With HSE06@PBE, we obtain for ordered Ba0.75Sr0.25SnO3 [Pmm2, no. 25] a theoretical band gap of 2.72 eV. Calculations on ordered Cd0.5Zn0.5In2O4 [F-43m, no. 216] with GGA-PBE (remark: doubtful) yield a static relative permittivity of 12.2. Calculations on RbSbF6 [R-3, no. 148] with GGA-PBEsol yield a theoretical E_g^dir of 4.999 eV. With PBE+D3(BJ), we obtain for ScSb3Se4Te2 [R3m] a V/N of 27.1 Å³/atom. Calculations on AlZnScO4 [R3m, no. 160] (-3% biaxial strain in the (0001) plane, other dimensions held) with PW91 yield a theoretical band gap of 3.52 eV. With GW (G0W0@PBE), we obtain for TaYO4 [P-4m2, no. 115] a theoretical E_g^dir of 4.220 eV. In the lab, TaYO4 (C2/c) shows a band gap of 5.0 eV (transmittance). Calculations on AlTaO4 [I-4m2] with MACE-MPA-0 (machine-learned potential) yield a V/N of 11.8 Å³/atom. Experiment gives AlTaO4 (C2/m) a volume of 11.73 Å³/atom (diffraction). Calculations on Mo2TaCN2 [P-6m2, no. 187] with rSCAN yield a density of electronic states g(E) within roughly 0.2 eV on either side of the Fermi level of 0.292 states/eV per atom. With PBE+U, we obtain for CoMn7Na4O16 [P2/m, no. 10] a V/N of 11.6 Å³/atom. Calculations on Ni3CoGeSi3 [Pm, no. 6] (at 3 GPa) with r²SCAN+rVV10 yield a density of electronic states g(E) within roughly 0.2 eV on either side of the Fermi level of 0.252 states/eV per atom. Calculations on NiMnCoFe [P4mm, no. 99] with GGA-PBE yield a formation energy of -0.02 eV per atom. Calculations on AlGaInAs3 [Fdd2, no. 43] with revTPSS (remark: doubtful: it includes the strain energy of another functional's geometry) yield a formation energy of -0.30 eV per atom.